Simulation summary

Pb2V2O5(SeO3)2 (space group P-1) / MS2 / cell volume per atom 14 Å3/atom [experimental value: volume = 14.04 Å³/atom (293 K, diffraction)]
α-Mg3Bi2 (space group P-3m1) / AM05 / cell volume per atom 28 Å3/atom
wurtzite MgTe / DFT-LDA / cell volume per atom 32 Å3/atom [experimental value: volume = 32.42 Å³/atom (diffraction)]
CsGdHgSe3 (space group Cmcm) / GGA-PBE / cell volume per atom 33 Å3/atom [experimental value: volume = 30.58 Å³/atom (153 K, diffraction)]
Ba3V4O13 (space group C2/c) / B3LYP (remark: it relaxed far from the starting structure) / cell volume per atom 18 Å3/atom [experimental value: volume = 16.68 Å³/atom (diffraction)]
beryllonite (NaBePO4) / r²SCANh / cell volume per atom 11 Å3/atom [experimental value: volume = 10.74 Å³/atom (diffraction)]
CsCl-type TiOs / vdW-DF-cx / cell volume per atom 14 Å3/atom [experimental value: volume = 14.47 Å³/atom (diffraction)]
MnBr2 (space group P-3m1) / r²SCAN0 / cell volume per atom 28 Å3/atom
K2WO4 (space group C2/m) / optB86b-vdW / cell volume per atom 18 Å3/atom [experimental value: volume = 18.36 Å³/atom (diffraction)]
D03-ordered Fe3Al / optB86b-vdW / cell volume per atom 12 Å3/atom
gamma-InSe / r²SCAN0 / cell volume per atom 30 Å3/atom
downeyite (SeO2) / rev-vdW-DF2 / cell volume per atom 15 Å3/atom [experimental value: volume = 14.58 Å³/atom (139 K, diffraction)]
strontiofluorite (SrF2) / AM05 / cell volume per atom 16 Å3/atom [experimental value: volume = 16.26 Å³/atom (diffraction)]
BaV2O5(SeO3) (space group Pnma) / LAK / cell volume per atom 14 Å3/atom [experimental value: volume = 14.02 Å³/atom (296 K, diffraction)]
AlB2-type YSi2 / r²SCAN / cell volume per atom 19 Å3/atom [experimental value: volume = 17.53 Å³/atom (diffraction)]
KAg2PS4 (space group I-42m) / optB88-vdW / cell volume per atom 23 Å3/atom [experimental value: volume = 22.56 Å³/atom (diffraction)]
Ce3Al (space group P6_3/mmc) / r²SCAN0 / cell volume per atom 31 Å3/atom [experimental value: volume = 29.27 Å³/atom (diffraction)]
rutile MgF2 (space group P42/mnm) / revPBE+D3 / cell volume per atom 11 Å3/atom [experimental value: volume = 10.87 Å³/atom (diffraction)]
pyrite-type MnTe2 (space group Pa-3) / GGA-PBEsol / cell volume per atom 22 Å3/atom [experimental value: volume = 27.89 Å³/atom (diffraction)]
C15 HfZn2 / r²SCAN0 / cell volume per atom 16 Å3/atom [experimental value: volume = 16.34 Å³/atom (diffraction)]
TmIn3 (space group Pm-3m) / BEEF-vdW / cell volume per atom 25 Å3/atom [experimental value: volume = 23.72 Å³/atom (diffraction)]
Cs2AgF4 (space group Cmce) / r²SCAN / cell volume per atom 21 Å3/atom [experimental value: Cs2AgF4 (I4/mmm): volume = 21.27 Å³/atom (diffraction)]
AlAs / r²SCAN / cell volume per atom 23 Å3/atom [experimental value: volume = 22.67 Å³/atom (diffraction)]
Tl2BiP2S7 (space group C2/c) / MS2 / cell volume per atom 26 Å3/atom [experimental value: volume = 25.30 Å³/atom (175 K, diffraction)]
orthorhombic Ag2SO4 (space group Fddd) / SCAN / cell volume per atom 14 Å3/atom [experimental value: volume = 13.40 Å³/atom (diffraction)]
Cs3Sb2I9 (space group P-3m1) / vdW-DF3-opt2 / cell volume per atom 45 Å3/atom [experimental value: volume = 46.04 Å³/atom (diffraction)]
chalcopyrite ZnGeP2 (space group I-42d) / GGA-PBE / cell volume per atom 21 Å3/atom [experimental value: volume = 20.05 Å³/atom (diffraction)]
LaPd2As2 (space group I4/mmm) / RPBE / cell volume per atom 20 Å3/atom
α-Mn2O3 (space group Pbca) / r²SCAN / cell volume per atom 10 Å3/atom [experimental value: volume = 10.43 Å³/atom (diffraction)]
Cu2SnS3 (space group Cc) / revPBE / cell volume per atom 21 Å3/atom [experimental value: volume = 20.06 Å³/atom (293 K, diffraction)]
Na2Te (space group Fm-3m) / r²SCAN-L / cell volume per atom 32 Å3/atom [experimental value: volume = 32.60 Å³/atom (diffraction)]
L12 PdCu3 (space group Pm-3m) / B3LYP / cell volume per atom 13 Å3/atom [experimental value: volume = 12.56 Å³/atom (diffraction)]